Calculated properties

Q: What does r2SCAN give for SSeSn4Te2 in R3m (at 3 GPa)?
A: The calculated band gap is 0.0 eV.

Task: estimate the vdW-DF2 result for CaCl6Cs2Sr in Fm-3m.
Answer: calculated band gap 4.9 eV

Task: estimate the r2SCAN result for Ge4LaTi2 in I4/mmm.
Answer: calculated band gap 0.0 eV

As measured, unstrained NiSi (Pnma) has a band gap of 0 eV (metallic, no gap).
Q: What does HSEsol give for B20 NiSi in P213 (+2.4% uniaxial strain along [111], other dimensions held)?
A: The calculated band gap is 0.0 eV.

Q: What does r2SCAN give for CdHg2MgSe4 in I-42m (-0.8% uniaxial strain along [100])?
A: The calculated band gap is 0.6 eV.

Task: estimate the HSE06 result for GeINaO6 in P312 (-1% biaxial strain in the (0001) plane).
Answer: calculated band gap 4.9 eV

Measurements on SiC (P63mc) find a band gap of 3.2 eV (4H, 300 K).
Task: estimate the MN12-SX result for 4H-SiC in P63mc.
Answer: calculated band gap 3.3 eV

Q: What does r2SCAN give for PdNi2AuSn2 in Cmmm?
A: The calculated band gap is 0.0 eV.

Q: What does LDA give for L11 CuPt in R-3m (at 6 GPa)?
A: The calculated band gap is 0.0 eV.

Task: estimate the HSE06 result for AlGa3Sb4 in Pm.
Answer: calculated band gap 0.8 eV

Task: estimate the DD-r²SCANH result for As4Mg3Rb2Si in C222.
Answer: calculated band gap 2.1 eV

Q: What does HSE06 give for Ca2CdF2Se2 in P-4m2?
A: The calculated band gap is 3.0 eV.

Task: estimate the HSE06 result for LaTi2CoIr in Cmcm.
Answer: calculated band gap 0.0 eV

Task: estimate the PBEsol result for Ag2Nb5O16Ta in P1.
Answer: calculated band gap 1.6 eV

Task: estimate the DD-RSH-CAM result for MgTe3Zn2 in C2221.
Answer: calculated band gap 2.8 eV

Q: What does HSE06 give for HfTaIr2 in Pm?
A: The calculated band gap is 0.0 eV.

Q: What does r²SCAN+D3(BJ)-ATM+SOC give for N3Ta4 in I4/mmm?
A: The calculated band gap is 0.0 eV.

Experimentally, BeO (P63mc) has a band gap of 10.5 eV.
Q: What does r²SCAN+D3(BJ)-ATM give for wurtzite beryllia in P63mc?
A: The calculated band gap is 8.6 eV.

Task: estimate the revTPSS result for Al3Bi2GaSb2 in Fmm2 (-3% uniaxial strain along [010], other dimensions held).
Answer: calculated band gap 0.3 eV

Task: estimate the LDA result for Au2Si5Sr2Zn in Amm2 (+1% uniaxial strain along [100]).
Answer: calculated band gap 0.0 eV

Task: estimate the sX-LDA result for Bi3SSe2Te3Tl3 in Cm.
Answer: calculated band gap 0.4 eV

As measured, MgGa2Se4 (R-3m) has a band gap of 2.2 eV (290 K, optical absorption).
Q: What does M06-SX give for MgGa2Se4 in R-3m?
A: The calculated band gap is 1.6 eV.

Q: What does HSE06 give for Cl4HgK2 in C2/m?
A: The calculated band gap is 3.7 eV.

When MgSc2Se4 (Fd-3m) is measured, the band gap is 2.3 eV (powder, optical absorption).
Task: estimate the M06-SX result for magnesium scandium selenide (MgSc2Se4) in R-3m.
Answer: calculated band gap 2.7 eV

Q: What does HSE12 give for AlZrTa in Cmme?
A: The calculated band gap is 0.0 eV.

In the lab, AgAlSe2 (I-42d) shows a band gap of 2.55 eV (chalcopyrite).
Q: What does B3PW91 give for chalcopyrite silver aluminum diselenide?
A: The calculated band gap is 2.5 eV.

Q: What does HSE06 give for aluminium niobate (AlNbO4) in P2/c?
A: The calculated band gap is 4.9 eV.

In experiments on unstrained CuAlSe2 (chalcopyrite, I-42d), the band gap is 2.67 eV.
Task: estimate the HSE06 result for CuAlSe2 in P42/m (+0.75% biaxial strain in the (001) plane).
Answer: calculated band gap 3.8 eV

Q: What does r²SCAN+D4 give for Cu2OS in Fmmm?
A: The calculated band gap is 0.0 eV.

As measured, KYS2 (R-3m) has an optical gap of 4.01 eV (at room temperature, from photoluminescence excitation spectra, on an Eu-doped single crystal).
Q: What does DD-r²SCANH give for KYS2 in P63/mmc (on the lattice of RbYS2)?
A: The calculated band gap is 4.1 eV.

Q: What does DSH give for BeHgZnSe3 in Imm2?
A: The calculated band gap is 2.1 eV.

Task: estimate the HSE06 result for Ir3Co in Pm-3m (on the lattice of Ir3Rh).
Answer: calculated band gap 0.0 eV